First-principles data

ZnBe2Te3 (space group Cc) was studied in r²SCAN, where its lattice thermal conductivity κa at 300 K from r2SCAN BTE calculations equals 18.12 W m-1 K-1, its κ_lat,b (300 K, BTE, r2SCAN) equals 16.06 W m-1 K-1, its lattice thermal conductivity along [001] at 300 K obtained by solving the BTE with r2SCAN force constants equals 17.89 W m-1 K-1, its phonon mean free path at 50% cumulative lattice thermal conductivity at 300 K (BTE, r2SCAN) equals 210.3 nm, its average lattice thermal conductivity κL at 300 K without isotope scattering (Boltzmann transport equation, r2SCAN) equals 18.85 W m-1 K-1 and its four-phonon scattering rate of heat-carrying phonons normalized to their total rate at 300 K (Boltzmann equation, r2SCAN functional) equals 7.2 %.

CdZnS2 (space group P-4m2) was studied in r²SCAN, where its lattice thermal conductivity κa at 300 K from r2SCAN BTE calculations equals 14.47 W m-1 K-1, its κ_lat,b (300 K, BTE, r2SCAN) equals 14.47 W m-1 K-1, its lattice thermal conductivity along [001] at 300 K obtained by solving the BTE with r2SCAN force constants equals 13.31 W m-1 K-1, its phonon mean free path at 50% cumulative lattice thermal conductivity at 300 K (BTE, r2SCAN) equals 166.1 nm, its average lattice thermal conductivity κL at 300 K without isotope scattering (Boltzmann transport equation, r2SCAN) equals 15.02 W m-1 K-1 and its four-phonon scattering rate of heat-carrying phonons normalized to their total rate at 300 K (Boltzmann equation, r2SCAN functional) equals 22.6 %.

In experiments on SnO2 (P42/mnm), the thermal conductivity is 98 W/(m K) (along c, 300 K). In experiments on SnO2 (rutile, P42/mnm), the thermal conductivity is 55 W/(m K) (in the basal plane). pyrite-type tin dioxide was studied in r²SCAN, where its lattice thermal conductivity κa at 300 K from r2SCAN BTE calculations equals 19.98 W m-1 K-1, its κ_lat,b (300 K, BTE, r2SCAN) equals 19.98 W m-1 K-1, its lattice thermal conductivity along [001] at 300 K obtained by solving the BTE with r2SCAN force constants equals 19.98 W m-1 K-1, its phonon mean free path at 50% cumulative lattice thermal conductivity at 300 K (BTE, r2SCAN) equals 47.4 nm, its average lattice thermal conductivity κL at 300 K without isotope scattering (Boltzmann transport equation, r2SCAN) equals 20.66 W m-1 K-1 and its four-phonon scattering rate of heat-carrying phonons normalized to their total rate at 300 K (Boltzmann equation, r2SCAN functional) equals 2.0 %.

Ag2CdGeTe2S2 (space group C2) was studied in r²SCAN, where its lattice thermal conductivity κa at 300 K from r2SCAN BTE calculations equals 0.47 W m-1 K-1, its κ_lat,b (300 K, BTE, r2SCAN) equals 0.49 W m-1 K-1, its lattice thermal conductivity along [001] at 300 K obtained by solving the BTE with r2SCAN force constants equals 0.52 W m-1 K-1, its phonon mean free path at 50% cumulative lattice thermal conductivity at 300 K (BTE, r2SCAN) equals 17.3 nm, its average lattice thermal conductivity κL at 300 K without isotope scattering (Boltzmann transport equation, r2SCAN) equals 0.50 W m-1 K-1 and its four-phonon scattering rate of heat-carrying phonons normalized to their total rate at 300 K (Boltzmann equation, r2SCAN functional) equals 28.7 %.

Within r2SCAN+rVV10, AgZn2GaSe2S2 (space group Cm) is found to have a lattice thermal conductivity κa at 300 K from r2SCAN BTE calculations of 1.70 W m-1 K-1, a κ_lat,b (300 K, BTE, r2SCAN) of 2.52 W m-1 K-1, a lattice thermal conductivity along [001] at 300 K obtained by solving the BTE with r2SCAN force constants of 1.71 W m-1 K-1, a phonon mean free path at 50% cumulative lattice thermal conductivity at 300 K (BTE, r2SCAN) of 11.9 nm, an average lattice thermal conductivity κL at 300 K without isotope scattering (Boltzmann transport equation, r2SCAN) of 1.96 W m-1 K-1 and a four-phonon scattering rate of heat-carrying phonons normalized to their total rate at 300 K (Boltzmann equation, r2SCAN functional) of 26.8 %.

Within r²SCAN, barium squarate (space group I4/mcm) is found to have a lattice thermal conductivity κa at 300 K from r2SCAN BTE calculations of 3.05 W m-1 K-1, a κ_lat,b (300 K, BTE, r2SCAN) of 3.05 W m-1 K-1, a lattice thermal conductivity along [001] at 300 K obtained by solving the BTE with r2SCAN force constants of 4.49 W m-1 K-1, a phonon mean free path at 50% cumulative lattice thermal conductivity at 300 K (BTE, r2SCAN) of 36.4 nm, an average lattice thermal conductivity κL at 300 K without isotope scattering (Boltzmann transport equation, r2SCAN) of 3.54 W m-1 K-1 and a four-phonon scattering rate of heat-carrying phonons normalized to their total rate at 300 K (Boltzmann equation, r2SCAN functional) of 13.5 %.

Sr2Cu2ThSe5 (space group C2/m) was studied in r2SCAN+rVV10, where its lattice thermal conductivity κa at 300 K from r2SCAN BTE calculations equals 1.01 W m-1 K-1, its κ_lat,b (300 K, BTE, r2SCAN) equals 1.95 W m-1 K-1, its lattice thermal conductivity along [001] at 300 K obtained by solving the BTE with r2SCAN force constants equals 0.92 W m-1 K-1, its phonon mean free path at 50% cumulative lattice thermal conductivity at 300 K (BTE, r2SCAN) equals 18.6 nm, its average lattice thermal conductivity κL at 300 K without isotope scattering (Boltzmann transport equation, r2SCAN) equals 1.29 W m-1 K-1 and its four-phonon scattering rate of heat-carrying phonons normalized to their total rate at 300 K (Boltzmann equation, r2SCAN functional) equals 16.4 %.

lead metagermanate (space group R-3) was studied in r2SCAN+rVV10, where its lattice thermal conductivity κa at 300 K from r2SCAN BTE calculations equals 15.93 W m-1 K-1, its κ_lat,b (300 K, BTE, r2SCAN) equals 15.93 W m-1 K-1, its lattice thermal conductivity along [001] at 300 K obtained by solving the BTE with r2SCAN force constants equals 1.98 W m-1 K-1, its phonon mean free path at 50% cumulative lattice thermal conductivity at 300 K (BTE, r2SCAN) equals 84.4 nm, its average lattice thermal conductivity κL at 300 K without isotope scattering (Boltzmann transport equation, r2SCAN) equals 11.38 W m-1 K-1 and its four-phonon scattering rate of heat-carrying phonons normalized to their total rate at 300 K (Boltzmann equation, r2SCAN functional) equals 2.4 %.

CuGaSnS4 (space group I-4) was studied in r²SCAN, where its lattice thermal conductivity κa at 300 K from r2SCAN BTE calculations equals 9.02 W m-1 K-1, its κ_lat,b (300 K, BTE, r2SCAN) equals 9.02 W m-1 K-1, its lattice thermal conductivity along [001] at 300 K obtained by solving the BTE with r2SCAN force constants equals 12.05 W m-1 K-1, its phonon mean free path at 50% cumulative lattice thermal conductivity at 300 K (BTE, r2SCAN) equals 145.8 nm, its average lattice thermal conductivity κL at 300 K without isotope scattering (Boltzmann transport equation, r2SCAN) equals 10.27 W m-1 K-1 and its four-phonon scattering rate of heat-carrying phonons normalized to their total rate at 300 K (Boltzmann equation, r2SCAN functional) equals 16.6 %.

Y2BeO4 (space group Pnma) was studied in r²SCAN, where its lattice thermal conductivity κa at 300 K from r2SCAN BTE calculations equals 3.10 W m-1 K-1, its κ_lat,b (300 K, BTE, r2SCAN) equals 5.42 W m-1 K-1, its lattice thermal conductivity along [001] at 300 K obtained by solving the BTE with r2SCAN force constants equals 3.94 W m-1 K-1, its phonon mean free path at 50% cumulative lattice thermal conductivity at 300 K (BTE, r2SCAN) equals 26.4 nm, its average lattice thermal conductivity κL at 300 K without isotope scattering (Boltzmann transport equation, r2SCAN) equals 4.16 W m-1 K-1 and its four-phonon scattering rate of heat-carrying phonons normalized to their total rate at 300 K (Boltzmann equation, r2SCAN functional) equals 14.5 %.

Experiment gives ZnS (F-43m) a thermal conductivity of 27.2 W/(m K) (298 K, multispectral-grade CVD) and a thermal conductivity of 0.26 W/(cm K) (zincblende, 300 K). cubic zinc sulfide was studied in r²SCAN, where its lattice thermal conductivity κa at 300 K from r2SCAN BTE calculations equals 36.04 W m-1 K-1, its κ_lat,b (300 K, BTE, r2SCAN) equals 36.04 W m-1 K-1, its lattice thermal conductivity along [001] at 300 K obtained by solving the BTE with r2SCAN force constants equals 36.04 W m-1 K-1, its phonon mean free path at 50% cumulative lattice thermal conductivity at 300 K (BTE, r2SCAN) equals 291.9 nm, its average lattice thermal conductivity κL at 300 K without isotope scattering (Boltzmann transport equation, r2SCAN) equals 40.55 W m-1 K-1 and its four-phonon scattering rate of heat-carrying phonons normalized to their total rate at 300 K (Boltzmann equation, r2SCAN functional) equals 18.7 %.

TlCuHfSe3 (space group Cmcm) was studied in r²SCAN, where its lattice thermal conductivity κa at 300 K from r2SCAN BTE calculations equals 1.41 W m-1 K-1, its κ_lat,b (300 K, BTE, r2SCAN) equals 0.33 W m-1 K-1, its lattice thermal conductivity along [001] at 300 K obtained by solving the BTE with r2SCAN force constants equals 1.03 W m-1 K-1, its phonon mean free path at 50% cumulative lattice thermal conductivity at 300 K (BTE, r2SCAN) equals 3.6 nm, its average lattice thermal conductivity κL at 300 K without isotope scattering (Boltzmann transport equation, r2SCAN) equals 0.93 W m-1 K-1 and its four-phonon scattering rate of heat-carrying phonons normalized to their total rate at 300 K (Boltzmann equation, r2SCAN functional) equals 20.3 %.

Within r²SCAN, Ba3ZnO4 (space group R-3c) is found to have a lattice thermal conductivity κa at 300 K from r2SCAN BTE calculations of 1.91 W m-1 K-1, a κ_lat,b (300 K, BTE, r2SCAN) of 1.91 W m-1 K-1, a lattice thermal conductivity along [001] at 300 K obtained by solving the BTE with r2SCAN force constants of 1.89 W m-1 K-1, a phonon mean free path at 50% cumulative lattice thermal conductivity at 300 K (BTE, r2SCAN) of 13.3 nm, an average lattice thermal conductivity κL at 300 K without isotope scattering (Boltzmann transport equation, r2SCAN) of 1.91 W m-1 K-1 and a four-phonon scattering rate of heat-carrying phonons normalized to their total rate at 300 K (Boltzmann equation, r2SCAN functional) of 9.9 %.

Within r2SCAN+rVV10, HgZn4S5 (space group R3m) is found to have a lattice thermal conductivity κa at 300 K from r2SCAN BTE calculations of 3.97 W m-1 K-1, a κ_lat,b (300 K, BTE, r2SCAN) of 3.97 W m-1 K-1, a lattice thermal conductivity along [001] at 300 K obtained by solving the BTE with r2SCAN force constants of 0.86 W m-1 K-1, a phonon mean free path at 50% cumulative lattice thermal conductivity at 300 K (BTE, r2SCAN) of 15.1 nm, an average lattice thermal conductivity κL at 300 K without isotope scattering (Boltzmann transport equation, r2SCAN) of 3.07 W m-1 K-1 and a four-phonon scattering rate of heat-carrying phonons normalized to their total rate at 300 K (Boltzmann equation, r2SCAN functional) of 23.9 %.

Within r²SCAN, Hg3BeTe4 (space group P-43m) is found to have a lattice thermal conductivity κa at 300 K from r2SCAN BTE calculations of 0.95 W m-1 K-1, a κ_lat,b (300 K, BTE, r2SCAN) of 0.95 W m-1 K-1, a lattice thermal conductivity along [001] at 300 K obtained by solving the BTE with r2SCAN force constants of 0.95 W m-1 K-1, a phonon mean free path at 50% cumulative lattice thermal conductivity at 300 K (BTE, r2SCAN) of 48.6 nm, an average lattice thermal conductivity κL at 300 K without isotope scattering (Boltzmann transport equation, r2SCAN) of 0.96 W m-1 K-1 and a four-phonon scattering rate of heat-carrying phonons normalized to their total rate at 300 K (Boltzmann equation, r2SCAN functional) of 34.7 %.

CuPt-type InGaP2 was studied in r2SCAN+rVV10, where its lattice thermal conductivity κa at 300 K from r2SCAN BTE calculations equals 46.28 W m-1 K-1, its κ_lat,b (300 K, BTE, r2SCAN) equals 46.28 W m-1 K-1, its lattice thermal conductivity along [001] at 300 K obtained by solving the BTE with r2SCAN force constants equals 41.60 W m-1 K-1, its phonon mean free path at 50% cumulative lattice thermal conductivity at 300 K (BTE, r2SCAN) equals 313.0 nm, its average lattice thermal conductivity κL at 300 K without isotope scattering (Boltzmann transport equation, r2SCAN) equals 45.94 W m-1 K-1 and its four-phonon scattering rate of heat-carrying phonons normalized to their total rate at 300 K (Boltzmann equation, r2SCAN functional) equals 21.8 %.

Within r²SCAN, Mg6TiO8 (space group Fm-3m) is found to have a lattice thermal conductivity κa at 300 K from r2SCAN BTE calculations of 12.59 W m-1 K-1, a κ_lat,b (300 K, BTE, r2SCAN) of 12.59 W m-1 K-1, a lattice thermal conductivity along [001] at 300 K obtained by solving the BTE with r2SCAN force constants of 12.59 W m-1 K-1, a phonon mean free path at 50% cumulative lattice thermal conductivity at 300 K (BTE, r2SCAN) of 43.7 nm, an average lattice thermal conductivity κL at 300 K without isotope scattering (Boltzmann transport equation, r2SCAN) of 12.85 W m-1 K-1 and a four-phonon scattering rate of heat-carrying phonons normalized to their total rate at 300 K (Boltzmann equation, r2SCAN functional) of 4.5 %.

Within r²SCAN, Cu2ZnSiTe2Se2 (space group C2) is found to have a lattice thermal conductivity κa at 300 K from r2SCAN BTE calculations of 5.55 W m-1 K-1, a κ_lat,b (300 K, BTE, r2SCAN) of 5.93 W m-1 K-1, a lattice thermal conductivity along [001] at 300 K obtained by solving the BTE with r2SCAN force constants of 6.01 W m-1 K-1, a phonon mean free path at 50% cumulative lattice thermal conductivity at 300 K (BTE, r2SCAN) of 127.2 nm, an average lattice thermal conductivity κL at 300 K without isotope scattering (Boltzmann transport equation, r2SCAN) of 5.81 W m-1 K-1 and a four-phonon scattering rate of heat-carrying phonons normalized to their total rate at 300 K (Boltzmann equation, r2SCAN functional) of 12.5 %.

chalcopyrite magnesium germanium arsenide was studied in r²SCAN, where its lattice thermal conductivity κa at 300 K from r2SCAN BTE calculations equals 15.24 W m-1 K-1, its κ_lat,b (300 K, BTE, r2SCAN) equals 15.24 W m-1 K-1, its lattice thermal conductivity along [001] at 300 K obtained by solving the BTE with r2SCAN force constants equals 17.08 W m-1 K-1, its phonon mean free path at 50% cumulative lattice thermal conductivity at 300 K (BTE, r2SCAN) equals 169.4 nm, its average lattice thermal conductivity κL at 300 K without isotope scattering (Boltzmann transport equation, r2SCAN) equals 16.21 W m-1 K-1 and its four-phonon scattering rate of heat-carrying phonons normalized to their total rate at 300 K (Boltzmann equation, r2SCAN functional) equals 9.6 %.

MgAl2SnAs4 (space group I-42m) was studied in r2SCAN+rVV10, where its lattice thermal conductivity κa at 300 K from r2SCAN BTE calculations equals 21.11 W m-1 K-1, its κ_lat,b (300 K, BTE, r2SCAN) equals 21.11 W m-1 K-1, its lattice thermal conductivity along [001] at 300 K obtained by solving the BTE with r2SCAN force constants equals 18.60 W m-1 K-1, its phonon mean free path at 50% cumulative lattice thermal conductivity at 300 K (BTE, r2SCAN) equals 238.3 nm, its average lattice thermal conductivity κL at 300 K without isotope scattering (Boltzmann transport equation, r2SCAN) equals 20.84 W m-1 K-1 and its four-phonon scattering rate of heat-carrying phonons normalized to their total rate at 300 K (Boltzmann equation, r2SCAN functional) equals 10.0 %.

Within r²SCAN, ZrSi2O6 (space group C2/c) is found to have a lattice thermal conductivity κa at 300 K from r2SCAN BTE calculations of 8.07 W m-1 K-1, a κ_lat,b (300 K, BTE, r2SCAN) of 8.11 W m-1 K-1, a lattice thermal conductivity along [001] at 300 K obtained by solving the BTE with r2SCAN force constants of 12.19 W m-1 K-1, a phonon mean free path at 50% cumulative lattice thermal conductivity at 300 K (BTE, r2SCAN) of 41.1 nm, an average lattice thermal conductivity κL at 300 K without isotope scattering (Boltzmann transport equation, r2SCAN) of 9.31 W m-1 K-1 and a four-phonon scattering rate of heat-carrying phonons normalized to their total rate at 300 K (Boltzmann equation, r2SCAN functional) of 13.6 %.

Within r2SCAN+rVV10, wurtz-stannite Cu2MgSiS4 is found to have a lattice thermal conductivity κa at 300 K from r2SCAN BTE calculations of 5.55 W m-1 K-1, a κ_lat,b (300 K, BTE, r2SCAN) of 4.22 W m-1 K-1, a lattice thermal conductivity along [001] at 300 K obtained by solving the BTE with r2SCAN force constants of 5.15 W m-1 K-1, a phonon mean free path at 50% cumulative lattice thermal conductivity at 300 K (BTE, r2SCAN) of 137.3 nm, an average lattice thermal conductivity κL at 300 K without isotope scattering (Boltzmann transport equation, r2SCAN) of 5.01 W m-1 K-1 and a four-phonon scattering rate of heat-carrying phonons normalized to their total rate at 300 K (Boltzmann equation, r2SCAN functional) of 11.5 %.

Within r2SCAN+rVV10, wurtzite magnesium selenide (space group P63mc) is found to have a lattice thermal conductivity κa at 300 K from r2SCAN BTE calculations of 21.99 W m-1 K-1, a κ_lat,b (300 K, BTE, r2SCAN) of 21.99 W m-1 K-1, a lattice thermal conductivity along [001] at 300 K obtained by solving the BTE with r2SCAN force constants of 25.99 W m-1 K-1, a phonon mean free path at 50% cumulative lattice thermal conductivity at 300 K (BTE, r2SCAN) of 80.0 nm, an average lattice thermal conductivity κL at 300 K without isotope scattering (Boltzmann transport equation, r2SCAN) of 25.52 W m-1 K-1 and a four-phonon scattering rate of heat-carrying phonons normalized to their total rate at 300 K (Boltzmann equation, r2SCAN functional) of 19.5 %.

Mg2CdTe3 (space group Cc) was studied in r2SCAN+rVV10, where its lattice thermal conductivity κa at 300 K from r2SCAN BTE calculations equals 4.63 W m-1 K-1, its κ_lat,b (300 K, BTE, r2SCAN) equals 4.28 W m-1 K-1, its lattice thermal conductivity along [001] at 300 K obtained by solving the BTE with r2SCAN force constants equals 4.71 W m-1 K-1, its phonon mean free path at 50% cumulative lattice thermal conductivity at 300 K (BTE, r2SCAN) equals 162.7 nm, its average lattice thermal conductivity κL at 300 K without isotope scattering (Boltzmann transport equation, r2SCAN) equals 4.56 W m-1 K-1 and its four-phonon scattering rate of heat-carrying phonons normalized to their total rate at 300 K (Boltzmann equation, r2SCAN functional) equals 18.5 %.

Within r2SCAN+rVV10, Ba3InAs3 (space group Pnma) is found to have a lattice thermal conductivity κa at 300 K from r2SCAN BTE calculations of 0.95 W m-1 K-1, a κ_lat,b (300 K, BTE, r2SCAN) of 2.06 W m-1 K-1, a lattice thermal conductivity along [001] at 300 K obtained by solving the BTE with r2SCAN force constants of 1.02 W m-1 K-1, a phonon mean free path at 50% cumulative lattice thermal conductivity at 300 K (BTE, r2SCAN) of 28.7 nm, an average lattice thermal conductivity κL at 300 K without isotope scattering (Boltzmann transport equation, r2SCAN) of 1.35 W m-1 K-1 and a four-phonon scattering rate of heat-carrying phonons normalized to their total rate at 300 K (Boltzmann equation, r2SCAN functional) of 5.0 %.

MgCdSn2As4 (space group I-4) was studied in r²SCAN, where its lattice thermal conductivity κa at 300 K from r2SCAN BTE calculations equals 8.49 W m-1 K-1, its κ_lat,b (300 K, BTE, r2SCAN) equals 8.49 W m-1 K-1, its lattice thermal conductivity along [001] at 300 K obtained by solving the BTE with r2SCAN force constants equals 8.23 W m-1 K-1, its phonon mean free path at 50% cumulative lattice thermal conductivity at 300 K (BTE, r2SCAN) equals 250.1 nm, its average lattice thermal conductivity κL at 300 K without isotope scattering (Boltzmann transport equation, r2SCAN) equals 8.54 W m-1 K-1 and its four-phonon scattering rate of heat-carrying phonons normalized to their total rate at 300 K (Boltzmann equation, r2SCAN functional) equals 13.3 %.

Within r²SCAN, stannite CuZn2InS4 (space group I-42m) is found to have a lattice thermal conductivity κa at 300 K from r2SCAN BTE calculations of 13.61 W m-1 K-1, a κ_lat,b (300 K, BTE, r2SCAN) of 13.61 W m-1 K-1, a lattice thermal conductivity along [001] at 300 K obtained by solving the BTE with r2SCAN force constants of 13.44 W m-1 K-1, a phonon mean free path at 50% cumulative lattice thermal conductivity at 300 K (BTE, r2SCAN) of 233.9 nm, an average lattice thermal conductivity κL at 300 K without isotope scattering (Boltzmann transport equation, r2SCAN) of 13.74 W m-1 K-1 and a Γ_4ph/Γ_total of heat-carrying phonons (r2SCAN, 300 K) of 17.2 %.

Within r²SCAN, Ca2Ge3O8 (space group C2/m) is found to have a lattice thermal conductivity κa at 300 K from r2SCAN BTE calculations of 7.42 W m-1 K-1, a κ_lat,b (300 K, BTE, r2SCAN) of 6.07 W m-1 K-1, a lattice thermal conductivity along [001] at 300 K obtained by solving the BTE with r2SCAN force constants of 10.07 W m-1 K-1, a phonon mean free path at 50% cumulative lattice thermal conductivity at 300 K (BTE, r2SCAN) of 43.2 nm, an average lattice thermal conductivity κL at 300 K without isotope scattering (Boltzmann transport equation, r2SCAN) of 7.70 W m-1 K-1 and a four-phonon scattering rate of heat-carrying phonons normalized to their total rate at 300 K (Boltzmann equation, r2SCAN functional) of 5.7 %.

In experiments on GaP0.5As0.5 (alloy, F-43m), the thermal conductivity is 0.14 W/(cm K) (polycrystal, 273 K, Te-, Se- or Si-doped, n = 2-4e18 cm-3). Within r²SCAN, CuPt-ordered Ga2AsP is found to have a lattice thermal conductivity κa at 300 K from r2SCAN BTE calculations of 43.44 W m-1 K-1, a κ_lat,b (300 K, BTE, r2SCAN) of 43.44 W m-1 K-1, a lattice thermal conductivity along [001] at 300 K obtained by solving the BTE with r2SCAN force constants of 39.32 W m-1 K-1, a phonon mean free path at 50% cumulative lattice thermal conductivity at 300 K (BTE, r2SCAN) of 343.2 nm, an average lattice thermal conductivity κL at 300 K without isotope scattering (Boltzmann transport equation, r2SCAN) of 43.27 W m-1 K-1 and a four-phonon scattering rate of heat-carrying phonons normalized to their total rate at 300 K (Boltzmann equation, r2SCAN functional) of 8.0 %.

Within r²SCAN, B20 ruthenium monosilicide is found to have a lattice thermal conductivity κa at 300 K from r2SCAN BTE calculations of 16.02 W m-1 K-1, a κ_lat,b (300 K, BTE, r2SCAN) of 16.02 W m-1 K-1, a lattice thermal conductivity along [001] at 300 K obtained by solving the BTE with r2SCAN force constants of 16.02 W m-1 K-1, a phonon mean free path at 50% cumulative lattice thermal conductivity at 300 K (BTE, r2SCAN) of 71.4 nm, an average lattice thermal conductivity κL at 300 K without isotope scattering (Boltzmann transport equation, r2SCAN) of 16.69 W m-1 K-1 and a Γ_4ph/Γ_total of heat-carrying phonons (r2SCAN, 300 K) of 3.62 %.

Within r²SCAN, wurtzite-stannite Cu2ZnGeS4 (space group Pmn21) is found to have a lattice thermal conductivity κa at 300 K from r2SCAN BTE calculations of 8.95 W m-1 K-1, a κ_lat,b (300 K, BTE, r2SCAN) of 7.57 W m-1 K-1, a lattice thermal conductivity along [001] at 300 K obtained by solving the BTE with r2SCAN force constants of 9.20 W m-1 K-1, a phonon mean free path at 50% cumulative lattice thermal conductivity at 300 K (BTE, r2SCAN) of 172.6 nm, an average lattice thermal conductivity κL at 300 K without isotope scattering (Boltzmann transport equation, r2SCAN) of 8.67 W m-1 K-1 and a four-phonon scattering rate of heat-carrying phonons normalized to their total rate at 300 K (Boltzmann equation, r2SCAN functional) of 13.9 %.

Within r²SCAN, AgPt2Se3 (space group P-3m1) is found to have a lattice thermal conductivity κa at 300 K from r2SCAN BTE calculations of 2.77 W m-1 K-1, a κ_lat,b (300 K, BTE, r2SCAN) of 2.77 W m-1 K-1, a lattice thermal conductivity along [001] at 300 K obtained by solving the BTE with r2SCAN force constants of 0.70 W m-1 K-1, a phonon mean free path at 50% cumulative lattice thermal conductivity at 300 K (BTE, r2SCAN) of 15.8 nm, an average lattice thermal conductivity κL at 300 K without isotope scattering (Boltzmann transport equation, r2SCAN) of 2.13 W m-1 K-1 and a four-phonon scattering rate of heat-carrying phonons normalized to their total rate at 300 K (Boltzmann equation, r2SCAN functional) of 19.1 %.